First-principles data

Calculations on Ta5Mn4Co in P4/mmm with DFT-LDA yield a net moment of 0.12 μB per atom. Calculations on NiVO4 in P2/c (at 6 GPa) with r2SCAN-L yield a net moment of 0.17 μB per atom. Calculations on ScMnSnN in P-6m2 with r²SCAN yield a net moment of 1.02 μB per atom. With r2SCAN+rVV10, we obtain for CuAgNi4 in Amm2 a net moment of 0.40 μB per atom. Calculations on MnSe in P63/mmc with r²SCAN (remark: not the ground state; doubtful: it relaxed to a cell whose proportions differ from the given one's by over 8%) yield a net moment of 2.50 μB per atom. With TM, we obtain for HfZrCo2Cu2Zn2 in P-4m2 a net moment of 0.30 μB per atom. Calculations on Al4Ni2PtCo in P4mm with HSE03 yield a net moment of 0.17 μB per atom. Calculations on FeMn2Ca3O9 in P3m1 with r²SCAN yield a net moment of 0.27 μB per atom. As measured, CoCr0.25Ga0.75 (alloy) at ambient pressure has a saturation moment per atom of 0.35 μB (0 K, quenched, bulk magnetic measurements). With TASK, we obtain for Ga3Co4Cr in P4/mmm (4 GPa) a net moment of 0.52 μB per atom. Calculations on MnInAgTe2 in I-4m2 with DFT-LDA yield a net moment of 0.00 μB per atom. With r2SCAN+rVV10, we obtain for Ni2PtCo3Fe2 in Pmm2 a net moment of 1.66 μB per atom. With v2-sregTM, we obtain for FeIr4Zn2Sn in P4/mmm a net moment of 0.54 μB per atom. In experiments on GaMnGe (P4/nmm), the saturation moment per atom is 0.5533 μB (4.2 K, saturation magnetization). Calculations on GaMnGe in P4/nmm (collinear AFM, moments changing sign from one (001) plane to the next) with GGA-PBEsol yield a net moment of 0.00 μB per atom. Calculations on Ni5S in P-1 (at the lattice parameters of Pd5S) with GGA-PBEsol (remark: doubtful: the cells may differ in a second way, such as a distortion that only some of them made, so their differences needn't come from the stated change) yield a net moment of 0.24 μB per atom. With GGA-PBEsol, we obtain for PtNi3Pd8 in P1 ([100] axis strained by +1.6%, remaining dimensions unchanged) a net moment of 0.45 μB per atom. With GGA-PBEsol, we obtain for KTlMnSnI6 in R3 a net moment of 0.50 μB per atom. With GGA-PBEsol, we obtain for ZnNi7 in Fm-3m (remark: doubtful) a net moment of 0.38 μB per atom. With r²SCAN, we obtain for InRhFeHf in F-43m (at the lattice parameters of HfFeRhAl) a net moment of 0.01 μB per atom. With SCAN+rVV10, we obtain for GaNi2BiO6 in R3 (remark: doubtful) a net moment of 0.20 μB per atom. With HSE, we obtain for RuTlRb2F6 in Fm-3m a net moment of 0.10 μB per atom. Calculations on Ti5VAlC3 in R3m with BEEF-vdW yield a net moment of 0.01 μB per atom. Calculations on PrSCl in P4/nmm (under +3.6% shear between [110] and [001]) with GGA-PBEsol yield a net moment of 0.67 μB per atom. Calculations on Cd5FeY in P4/mmm (at the lattice parameters of YFeIn5) with r²SCAN yield a net moment of 0.00 μB per atom. Calculations on GaRu2Fe in Fm-3m (6 GPa) with BLYP yield a net moment of 0.79 μB per atom. With GGA-PBEsol, we obtain for VMgF6 in Cm a net moment of 0.12 μB per atom. Calculations on GaRu2Mn in R-3m ((10-10) in-plane biaxial strain of -1.5%) with r²SCAN yield a net moment of 0.00 μB per atom. With r²SCAN, we obtain for Ir3Fe in Pm-3m ((111) in-plane biaxial strain of +1.5%) a net moment of 0.00 μB per atom. Calculations on MnCaBaO4 in I4mm (+1% strain applied along the [001] axis) with HSE yield a net moment of 0.00 μB per atom. With r²SCAN, we obtain for Ti3Nb2N5 in P-6m2 (at the lattice parameters of Nb2Mo3N5) a net moment of 0.29 μB per atom. Calculations on IrTiO3 in R-3m with r²SCAN (remark: doubtful: it relaxed to a cell whose proportions differ from the given one's by over 8%) yield a net moment of 0.19 μB per atom. Calculations on GaV3C in Pm-3m (at the lattice parameters of Ti3GaC) with HSE yield a net moment of 1.09 μB per atom. With mBEEF, we obtain for PdCo2SiO4 in Fmm2 ((001) in-plane biaxial strain of +1.5%) a net moment of 0.75 μB per atom.